DFT results

formula, space group, system, lab value, functional, result
InTe, P63/mmc, -1.2% biaxial strain in the (0001) plane, -, PBE+D3(BJ), strain component in the direction normal to (0001) 0.715 %
FePtNi, P3m1, "+2% biaxial strain in the (0001) plane, other dimensions held", -, PBEsol, net magnetic moment μ 1.27 Bohr magnetons per atom
Gd3Si2O8Br, Ima2, -, -, PBE+U, lattice constant a 18.36 Å; b-axis length 6.353 Å; c-axis length 7.014 Å
WMo3, P2/m, -2.4% uniaxial strain along [001], -, r²SCAN, DOS near E_F (about ±0.2 eV) 0.518 states/eV per atom; ⟨v_F⟩ 7.595 10⁵ m/s; applied uniaxial stress (σ > 0 for tension) -9.100 GPa
cinnabar-type HgO, P3121, -, HgO (Pnma): band gap = 2.2 eV (at an unstated temperature), LDA, calculated VBM–CBM gap 0.42 eV
TiMoN2, P63/mmc, -, -, LDA, formation energy -1.39 eV atom⁻¹
hexagonal diamond Si, -, -, "Si (phase not stated): smallest direct gap = 3.4 eV (4.2 K, at Γ point)", LDA, calculated minimum vertical band gap 1.074 eV
ordered BaZr0.5Ti0.5O3, P4/mmm, -, -, PBEsol, lattice constant a 4.100 Å; c-axis length 8.130 Å; ρ 6.195 g/cm3; mean nearest-neighbour distance 2.172 Å; shortest O–neighbor distance in the first coordination shell 1.937 Å; maximum first-shell O–neighbour separation r_max 2.128 Å